Simulation summary

Au1 Bi1 Na2 (Cmcm)
functional: DFT (PBE)
volume: 27.6 Å³/atom

ordered Ge0.5Si0.5HCl3 (Pmc2_1)
functional: r2SCAN+rVV10
volume: 23.8 Å³/atom

La1 Mn1 O6 Ru1 (P312)
functional: r2SCAN meta-GGA
volume: 12.8 Å³/atom

Cu2 Na1 O4 Y1 (Cmmm)
functional: r2SCAN+rVV10
volume: 11.3 Å³/atom

NaOH (caustic soda) (Pnma)
functional: r2SCAN+rVV10
volume: 9.5 Å³/atom
measured: NaOH (P21/m): volume 10.98 Å³/atom (diffraction)

Cu1 Ni1 Th1 (P6_3/mmc)
functional: r2SCAN meta-GGA
volume: 18.6 Å³/atom

Cs2Cr3S4 (Cm)
functional: r2SCAN+rVV10
volume: 26.4 Å³/atom

SrPbHf2O6 (Imm2)
functional: r2SCAN+rVV10
volume: 13.7 Å³/atom

LiAl(SO4)2 (lithium aluminium sulfate) (P-4)
functional: HSE06 hybrid DFT
volume: 15.3 Å³/atom

goethite (iron(III) oxyhydroxide) (Pnma)
functional: DFT (PBE)
volume: 8.8 Å³/atom
measured: volume 8.55 Å³/atom (298 K, diffraction)

Co1 Ir1 Sr1 (Imma)
functional: r2SCAN meta-GGA
volume: 18.5 Å³/atom

Ag1 O3 Te1 Tl1 (Iba2)
functional: r2SCAN+rVV10
volume: 17.4 Å³/atom